Simulation summary

Task: estimate the B3LYP result for Nb3Sb2Te5 (I-43m).
Answer: computed largest energy gap near the Fermi level 1.673 eV and computed HOMO-LUMO energy gap ΔE_HL 1.673 eV

Experimentally, undoped SiO2 (α-quartz, P3121) has a band gap of 8.9 eV.
Task: estimate the GW (G0W0 from r2SCAN) result for Cu substituting for Si in SiO2 (P6322) (1 in 12).
Answer: computed largest energy gap near the Fermi level 4.014 eV and computed HOMO-LUMO energy gap ΔE_HL 2.779 eV

Task: estimate the HSE06 result for CdHg2SeTe2 (C2).
Answer: computed largest energy gap near the Fermi level 0.298 eV and computed HOMO-LUMO energy gap ΔE_HL 0.298 eV

In the lab, undoped Y2O3 (bixbyite, Ia-3) shows a band gap of 5.5 eV.
Task: estimate the LDA result for tantalum replacing yttrium (Ta_Y) in A-type yttrium sesquioxide (1 out of 18).
Answer: computed largest energy gap near the Fermi level 2.980 eV and computed HOMO-LUMO energy gap ΔE_HL 0.000 eV

Task: estimate the RS-DDH result for chromium replacing nickel (Cr_Ni) in 2H-barium nickel trioxide (P6_3/mmc) (1 out of 6).
Answer: computed largest energy gap near the Fermi level 2.823 eV, computed HOMO-LUMO energy gap ΔE_HL 2.823 eV, M_tot per cell 2 μB and maximum local spin moment 1.893 μB

Task: estimate the PBE0 result for a neutral mercury monovacancy (V_Hg) in mercury chromite (I4_1/amd) (simulation box of 28 atoms) (remark: doubtful).
Answer: computed largest energy gap near the Fermi level 1.891 eV

Q: What does r2SCAN+D3(BJ)-ATM give for selenium replacing oxygen (Se_O) (1-fold site) in orthorhombic bismuth metasilicate (Cmc2_1) (1 out of 20)?
A: The computed largest energy gap near the Fermi level is 2.820 eV and the computed HOMO-LUMO energy gap ΔE_HL is 2.820 eV.

Q: What does HSE06 give for a neutral indium monovacancy (V_In) (site 1 of 2) in In2PbBr6 (R3) (simulation box of 36 atoms)?
A: The computed largest energy gap near the Fermi level is 0.991 eV and the computed HOMO-LUMO energy gap ΔE_HL is 0.000 eV.

Task: estimate the HSE06 result for antimony replacing silicon (Sb_Si) in gamma-YPS (P2_1/c) (1 out of 8).
Answer: computed largest energy gap near the Fermi level 2.398 eV, computed HOMO-LUMO energy gap ΔE_HL 2.043 eV, M_tot per cell 1 μB and maximum local spin moment 0.240 μB

Q: What does N12-SX give for a neutral La vacancy in LaZnF5 (C2/c) (28-atom cell) (remark: doubtful: the moment doesn't fit the electron count, so bands are partly filled on this k-mesh)?
A: The computed largest energy gap near the Fermi level is 6.517 eV, the computed HOMO-LUMO energy gap ΔE_HL is 0.000 eV, the M_tot per cell is 2 μB and the maximum local spin moment is 0.400 μB.

Q: What does HSE06 give for Li substituting for Mg in MgSO4 (Pmn21) (1 in 4) (remark: doubtful: this method may have relaxed the cell to another structure than the given one)?
A: The computed largest energy gap near the Fermi level is 6.444 eV and the computed HOMO-LUMO energy gap ΔE_HL is 0.866 eV.

Q: What does optB86b-vdW give for chlorine replacing fluorine (Cl_F) (2-fold site) in LiTl4F5 (I4/m) (1 out of 15)?
A: The computed largest energy gap near the Fermi level is 2.364 eV and the computed HOMO-LUMO energy gap ΔE_HL is 2.364 eV.

Q: What does r²SCAN give for gallium replacing tin (Ga_Sn) in MgTl2SnS4 (I-42m) (1 out of 4)?
A: The computed largest energy gap near the Fermi level is 1.146 eV and the computed HOMO-LUMO energy gap ΔE_HL is 0.000 eV.

Q: What does r²SCAN give for silicon replacing arsenic (Si_As) (site 1 of 2) in InGa5P3As3 (Pmm2) (1 out of 6)?
A: The computed largest energy gap near the Fermi level is 0.994 eV and the computed HOMO-LUMO energy gap ΔE_HL is 0.000 eV.

Q: What does HSE06 give for Cs2SnSb2 (C2/c)?
A: The computed largest energy gap near the Fermi level is 1.261 eV and the computed HOMO-LUMO energy gap ΔE_HL is 1.261 eV.

Task: estimate the HSE06 result for oxygen replacing nitrogen (O_N) in Y2ScAlN4 (I-4) (O doping level: 6.25%) (remark: doubtful: the moment doesn't fit the electron count, so bands are partly filled on this k-mesh).
Answer: computed largest energy gap near the Fermi level 2.968 eV, computed HOMO-LUMO energy gap ΔE_HL 0.000 eV, M_tot per cell 0.750 μB and maximum local spin moment 0.033 μB

Task: estimate the r²SCAN result for bromine replacing selenium (Br_Se) (site 1 of 3) in Pb6S2Se3Te (P3m1) (1 out of 12).
Answer: computed largest energy gap near the Fermi level 0.619 eV and computed HOMO-LUMO energy gap ΔE_HL 0.000 eV

Q: What does PBEsol give for a neutral rubidium monovacancy (V_Rb) in RbK3Au2Sb2 (Pm) (simulation box of 32 atoms)?
A: The computed largest energy gap near the Fermi level is 0.862 eV and the computed HOMO-LUMO energy gap ΔE_HL is 0.000 eV.

Task: estimate the HSE06 result for a neutral scandium monovacancy (V_Sc) (site 3 of 3) in Sc6AlN7 (C2/m) (simulation box of 42 atoms).
Answer: computed largest energy gap near the Fermi level 1.580 eV and computed HOMO-LUMO energy gap ΔE_HL 0.000 eV

Task: estimate the LDA result for strontium replacing potassium (Sr_K) in KNaLi2S2 (P4mm) (1 out of 4).
Answer: computed largest energy gap near the Fermi level 2.384 eV and computed HOMO-LUMO energy gap ΔE_HL 0.000 eV

Q: What does PBEsol give for a neutral germanium monovacancy (V_Ge) (site 1 of 2) in SnGe3O8 (P2/m) (simulation box of 48 atoms) (remark: doubtful: the moment doesn't fit the electron count, so bands are partly filled on this k-mesh)?
A: The computed largest energy gap near the Fermi level is 1.336 eV and the computed HOMO-LUMO energy gap ΔE_HL is 0.000 eV.

Task: estimate the HSE06 result for molybdenum replacing tantalum (Mo_Ta) in calcium pyrotantalate (C2/m) (1 out of 6).
Answer: computed largest energy gap near the Fermi level 2.723 eV, computed HOMO-LUMO energy gap ΔE_HL 2.392 eV and M_tot per cell 1 μB

Q: What does rev-vdW-DF2 give for cadmium replacing aluminum (Cd_Al) (next to 1 Al and 3 Te) in GaAl2Te3 (C2/m) (1 out of 12) (remark: doubtful: the moment doesn't fit the electron count, so bands are partly filled on this k-mesh)?
A: The computed largest energy gap near the Fermi level is 0.917 eV and the computed HOMO-LUMO energy gap ΔE_HL is 0.000 eV.

Q: What does HSE06 give for a neutral oxygen monovacancy (V_O) in SrPb2O2Cl2 (C2/m) (simulation box of 28 atoms)?
A: The computed largest energy gap near the Fermi level is 1.764 eV and the computed HOMO-LUMO energy gap ΔE_HL is 1.691 eV.

Task: estimate the HSE06 result for P substituting for Te (next to 6 Sn) in PbSnSeTe (R-3m) (1 in 8) (remark: doubtful: the cells may differ in a second way, such as a distortion that only some of them made, so their differences needn't come from the stated change).
Answer: computed largest energy gap near the Fermi level 0.255 eV

As measured, undoped YTaO4 (C2/c) has a band gap of 5.0 eV (transmittance).
Q: What does GAM give for rhodium replacing yttrium (Rh_Y) in M-yttrium orthotantalate (C2/c) (1 out of 4) (remark: doubtful)?
A: The computed largest energy gap near the Fermi level is 1.644 eV.

Task: estimate the r²SCAN result for thallium replacing cadmium (Tl_Cd) in Mg2CdSe2Te (Cm) (1 out of 6).
Answer: computed largest energy gap near the Fermi level 1.184 eV and computed HOMO-LUMO energy gap ΔE_HL 0.000 eV

Q: What does HSE06+D3(BJ) give for Zr2TiVS8 (P-3m1)?
A: The computed largest energy gap near the Fermi level is 0.241 eV, the computed HOMO-LUMO energy gap ΔE_HL is 0.241 eV and the maximum local spin moment is 1.363 μB.

Task: estimate the PBEsol result for a neutral P interstitial in Ga5Al2PAs6 (I-4m2) (28-atom cell).
Answer: computed largest energy gap near the Fermi level 0.427 eV and computed HOMO-LUMO energy gap ΔE_HL 0.000 eV

Q: What does PBEsol give for RbAg3CdC6N6 (P312)?
A: The computed largest energy gap near the Fermi level is 2.452 eV and the computed HOMO-LUMO energy gap ΔE_HL is 2.452 eV.

Measurements on ZnS (F-43m) find a band gap of 3.68 eV (zincblende, 300 K).
Task: estimate the B1WC result for zinc-blende ZnS (F-43m).
Answer: computed largest energy gap near the Fermi level 3.265 eV and computed HOMO-LUMO energy gap ΔE_HL 3.265 eV

Q: What does DD-RSH-CAM give for CsRbAs3 (Fmmm)?
A: The computed largest energy gap near the Fermi level is 1.324 eV and the computed HOMO-LUMO energy gap ΔE_HL is 1.324 eV.